Computed values

According to rev-vdW-DF2, AlB$_2$Mn$_2$ MAB phase in Cmmm has a largest atomic moment of 0.65 μB, a magnetisation of 0.00 T, a size of the spin polarisation at Fermi level of 0.00 % and a lead of parallel spins over the best other order of -18 meV per magnetic atom. Experiment gives it an ordered moment of 0.71 μB (for Mn, at 1.6 K, by neutron diffraction). At the DFT-r2SCAN level, B$_3$Mn$_5$ in I4/mcm shows a largest atomic moment of 2.24 μB, a magnetisation of 1.38 T, a size of the spin polarisation at Fermi level of 35 % and a lead of parallel spins over the best other order of 56 meV per magnetic atom. According to DFT-r2SCAN, Fe$_2$SiV in Fm$\bar{3}$m has a largest atomic moment of 1.45 μB, a magnetisation of 0.00 T and a size of the spin polarisation at Fermi level of 0.00 %. According to DFT-r2SCAN, Al$_2$Co$_3$Fe in P$\bar{3}$m1 has a largest atomic moment of 2.90 μB, a magnetisation of 0.88 T, a size of the spin polarisation at Fermi level of 28 % and a lead of parallel spins over the best other order of 59 meV per magnetic atom. According to DFT-r2SCAN, Al$_9$Co$_4$Er$_{11}$ in Cmmm (remark: 4f moments left out; the magnetic order is undecided) has a largest atomic moment of 0.95 μB, a magnetisation of 0.00 T, a size of the spin polarisation at Fermi level of 0.00 % and a lead of parallel spins over the best other order of -6 meV per magnetic atom. According to DFT-r2SCAN, A15 V3Si in Pm-3n (remark: the magnetic order is undecided) has a largest atomic moment of 0.18 μB, a magnetisation of 0.17 T, a size of the spin polarisation at Fermi level of 32 % and a lead of parallel spins over the best other order of 4 meV per magnetic atom. According to DFT-r2SCAN, AlFeTc in I4mm has a largest atomic moment of 2.28 μB, a magnetisation of 0.00 T, a size of the spin polarisation at Fermi level of 0.00 % and a lead of parallel spins over the best other order of -124 meV per magnetic atom. According to DFT-r2SCAN, MgNi$_{16}$Sr$_2$ in R3m has a largest atomic moment of 0.69 μB, a magnetisation of 0.41 T, a size of the spin polarisation at Fermi level of 71 % and a lead of parallel spins over the best other order of 38 meV per magnetic atom. According to DFT-r2SCAN, V3GaC in Pnma has a largest atomic moment of 0.89 μB, a magnetisation of 0.00 T, a size of the spin polarisation at Fermi level of 0.00 % and a lead of parallel spins over the best other order of -10 meV per magnetic atom. According to DFT-r2SCAN, Co$_3$Ge$_2$Mn in P$\bar{3}$m1 has a largest atomic moment of 3.33 μB, a magnetisation of 1.024 T, a size of the spin polarisation at Fermi level of 58 % and a lead of parallel spins over the best other order of 17 meV per magnetic atom. At the DFT-r2SCAN level, C$_2$SSc$_4$ in R$\bar{3}$m (remark: the magnetic order is undecided) shows a largest atomic moment of 0.04 μB, a magnetisation of 0.04 T and a size of the spin polarisation at Fermi level of 40 %. According to DFT-r2SCAN, Gd$_3$Os in Pnma (remark: the magnetic order is undecided) has a largest atomic moment of 7.16 μB, a magnetisation of 0.00 T, a size of the spin polarisation at Fermi level of 0.00 % and a lead of parallel spins over the best other order of -9 meV per magnetic atom. According to DFT-r2SCAN, LaMn$_2$Si$_2$ in I4/mmm has a largest atomic moment of 3.53 μB, a magnetisation of 0.00 T, a size of the spin polarisation at Fermi level of 0.00 % and a lead of parallel spins over the best other order of -127 meV per magnetic atom. Measurements on it find an ordered moment of 2.4 μB (for Mn, roughly, the total moment in a canted structure, at 2 K, by neutron diffraction) and a net moment of 0.688 μB/atom (give or take 0.08, the ferromagnetic component of a canted order, at 3 K, by neutron diffraction, on a powder). According to DFT-r2SCAN, C$_3$CrY$_3$ in Cmcm has a largest atomic moment of 0.07 μB, a magnetisation of 0.06 T and a size of the spin polarisation at Fermi level of 21 %. According to DFT-r2SCAN, Ba$_3$KN in P6$_3$/mmc has a largest atomic moment of 0.06 μB, a magnetisation of 0.00 T and a size of the spin polarisation at Fermi level of 0.00 %. At the r2SCAN+rVV10 level, AlFeNb$_6$ in Pm$\bar{3}$ shows a largest atomic moment of 2.40 μB, a magnetisation of 0.00 T, a size of the spin polarisation at Fermi level of 0.00 % and a lead of parallel spins over the best other order of -74 meV per magnetic atom. At the DFT-r2SCAN level, Ti4ZnN2 in R-3m (remark: the magnetic order is undecided) shows a largest atomic moment of 0.11 μB, a magnetisation of 0.07 T, a size of the spin polarisation at Fermi level of 15 % and a lead of parallel spins over the best other order of 1 meV per magnetic atom. At the DFT-r2SCAN level, Co$_3$Fe$_3$Si$_2$ in R3m shows a largest atomic moment of 2.96 μB, a magnetisation of 1.477 T, a size of the spin polarisation at Fermi level of 100 % and a lead of parallel spins over the best other order of 87 meV per magnetic atom. As measured, Fe1.5Co1.5Si (alloy, Fm-3m) has a saturation moment per atom of 1.405 μB (1.8 K, SQUID magnetometry). At the r2SCAN+rVV10 level, TaNb2VTe8 in C2/m shows a largest atomic moment of 2.02 μB, a magnetisation of 0.00 T, a size of the spin polarisation at Fermi level of 0.00 % and a lead of parallel spins over the best other order of -7 meV per magnetic atom. According to DFT-r2SCAN, Ge$_2$Ti$_3$ in P4/mbm (remark: the magnetic order is undecided) has a largest atomic moment of 0.37 μB, a magnetisation of 0.00 T, a size of the spin polarisation at Fermi level of 0.00 % and a lead of parallel spins over the best other order of -3 meV per magnetic atom. According to DFT-r2SCAN, Co$_3$FeGe in Cmcm has a largest atomic moment of 3.02 μB, a magnetisation of 1.538 T, a size of the spin polarisation at Fermi level of 37 % and a lead of parallel spins over the best other order of 111 meV per magnetic atom. According to r2SCAN+rVV10, V6Cr5Co in Immm has a largest atomic moment of 1.40 μB, a magnetisation of 0.16 T and a size of the spin polarisation at Fermi level of 52 %. At the DFT-r2SCAN level, CoGaTc in I4mm shows a largest atomic moment of 1.15 μB, a magnetisation of 0.397 T, a size of the spin polarisation at Fermi level of 63 % and a lead of parallel spins over the best other order of 23 meV per magnetic atom. At the DFT-r2SCAN level, Co$_8$Fe in I4/mmm shows a largest atomic moment of 2.93 μB, a magnetisation of 2.07 T, a size of the spin polarisation at Fermi level of 59 % and a lead of parallel spins over the best other order of 175 meV per magnetic atom. According to DFT-r2SCAN, La3Pb in Pm-3m (remark: the magnetic order is undecided) has a largest atomic moment of 0.24 μB, a magnetisation of 0.10 T, a size of the spin polarisation at Fermi level of 15 % and a lead of parallel spins over the best other order of 3 meV per magnetic atom. At the DFT-r2SCAN level, Co$_4$Ga$_3$V in I4/mmm (remark: the magnetic order is undecided) shows a largest atomic moment of 1.05 μB, a magnetisation of 0.00 T, a size of the spin polarisation at Fermi level of 0.00 % and a lead of parallel spins over the best other order of -3 meV per magnetic atom. According to DFT-r2SCAN, PdPt$_2$Sc$_4$ in I4/mmm has a largest atomic moment of 0.36 μB, a magnetisation of 0.00 T, a size of the spin polarisation at Fermi level of 0.00 % and a lead of parallel spins over the best other order of -8 meV per magnetic atom. At the DFT-r2SCAN level, Hf3CoSi3 in C2/m shows a largest atomic moment of 0.81 μB, a magnetisation of 0.00 T, a size of the spin polarisation at Fermi level of 0.00 % and a lead of parallel spins over the best other order of -12 meV per magnetic atom. According to DFT-r2SCAN, calcite-type BCrO$_3$ has a largest atomic moment of 2.44 μB, a magnetisation of 0.00 T and a lead of parallel spins over the best other order of -3 meV per magnetic atom. At the DFT-r2SCAN level, Ti6ZnIn in Pm-3 shows a largest atomic moment of 0.50 μB, a magnetisation of 0.00 T, a size of the spin polarisation at Fermi level of 0.00 % and a lead of parallel spins over the best other order of -9 meV per magnetic atom. According to DFT-r2SCAN, TiZn in P4/mmm has a largest atomic moment of 0.76 μB, a magnetisation of 0.00 T, a size of the spin polarisation at Fermi level of 0.00 % and a lead of parallel spins over the best other order of -6 meV per magnetic atom. At the DFT-r2SCAN level, CoCuSc$_2$Sn$_2$ in P3m1 shows a largest atomic moment of 1.53 μB, a magnetisation of 0.00 T, a size of the spin polarisation at Fermi level of 0.00 % and a lead of parallel spins over the best other order of -77 meV per magnetic atom.